First-principles data

- Mg3Hf2TaN6 (C2/m), neutral Hf-on-Mg antisite (site 1 of 2), 36-atom cell, from the pure elements: DFT-HSE06 (remark: doubtful: it includes the strain energy of another functional's geometry) formation energy -1.48 eV
- CdHg4MgS6 (#8): DFT-HSE06 (remark: doubtful: it includes the strain energy of another functional's geometry) energy of mixing from CdHg2S3 and MgHg2S3 in the Cmc21 structure 1.036 meV/atom
- Ta2WRu9 (P4/mmm), neutral Ta vacancy, 48-atom cell, from the pure elements: r2SCAN+SOC (remark: doubtful: it includes the strain energy of another functional's geometry) formation energy 4.61 eV
- Ge3Ti4W (101) surface (#140), film 4.5 angstroms in thickness: DFT-r2SCAN mean distance to the nearest neighbour 2.551 Å, distance between the film's outermost nuclei 2.958 Å, shortest distance between two atoms 2.471 Å
- In5Sn (#155): DFT-r2SCAN (remark: doubtful: it relaxed to a cell whose proportions differ from the given one's by over 8%) calculated band gap 0.00 eV
- Sr2LaCoMnO7 (I4mm), N substituting for O (next to 1 Co and 1 Mn), 1 in 28: DFT-HSE06 (remark: doubtful: it includes the strain energy of another functional's geometry) substitution energy 4.94 eV
- Mg2WPd9 (P4/mmm): DFT-PBEsol density of states within about 0.4 eV of the Fermi level 0.682 states/eV per atom
- Ca2CdO3 (Immm), (001) surface, 5.0 Å film: DFT-PBEsol calculated smallest direct gap 0.814 eV
- ordered GaSe0.5S0.5 (#160): HSE06@PBE calculated band gap 2.07 eV
- As2Cd2KRb (11-20) surface (#164), film 9.0 angstroms in thickness: DFT-r2SCAN surface energy 0.47 J/m²
- Hf7TiCo4Au4 (Cm): BEEF-vdW (remark: doubtful: it includes the strain energy of another functional's geometry) energy of mixing from Hf2CoAu and Ti2CoAu in the P21/m structure 7.176 meV/atom
- Na4UO5 (I4/m): N12 calculated band gap 2.04 eV
- Al7Co2Cu2 (#12): DFT-r2SCAN volume 13.3 Å³ per atom
- Cu3Ni (11-20) surface (#187), film 6.2 angstroms in thickness: DFT-r2SCAN magnetic moment 0.14 μB per atom
- MoO3 (Pnna), N substituting for O (next to 1 Mo), 1 in 24: revM06 calculated widest gap near the Fermi level 3.515 eV, calculated gap between filled and empty levels 3.515 eV, net spin moment of the cell 1 μB, largest spin moment on one atom 0.571 μB; vs expt.: undoped MoO3 (orthorhombic alpha-MoO3, Pnma): band gap = 3.2 eV
- Ru2Sn3Ti3 (#189): MACE-MPA-0 (machine-learned potential) bulk modulus 126 GPa
- SbSc2Te (#166), Te_Sc^0, simulation box of 28 atoms: OFR2 density of states within about 0.4 eV of the Fermi level 0.458 states/eV per atom
- HfTaS2Te2 (P3m1), neutral Hf-on-Ta antisite, 24-atom cell: r2SCAN+D3(BJ)-ATM density of states within about 0.4 eV of the Fermi level 0.400 states/eV per atom
- SrTeO3 (P21/c), Ga substituting for Te, 1 in 8: DFT-HSE06 lattice constant a 6.764 Å, lattice constant b 7.229 Å, lattice constant c 8.635 Å, mean distance from the doped site to its 3 nearest neighbours 1.798 Å, change in volume per atom -0.817 %
- BaCoO3 (#166), Va_Co^0 (site 2 of 2), supercell size: 30 atoms, reference: pure elements: DFT-r2SCAN formation energy 4.60 eV
- Se4Ti5 (#87), Fe_Ti (12-fold site), site fraction 1/15: HSE03 largest spin moment on one atom 3.089 μB
- TaW3S7Te (P3m1): r2SCAN+D3(BJ) density of states within about 0.4 eV of the Fermi level 0.201 states/eV per atom
- Se2TeZn3 (10-10) surface (#186), film 10.6 angstroms in thickness: BEEF-vdW ionization energy 5.39 eV
- Al3LaSc2 (110) surface (#123), film 9.8 angstroms in thickness: HSE12s+SOC calculated band gap 0.00 eV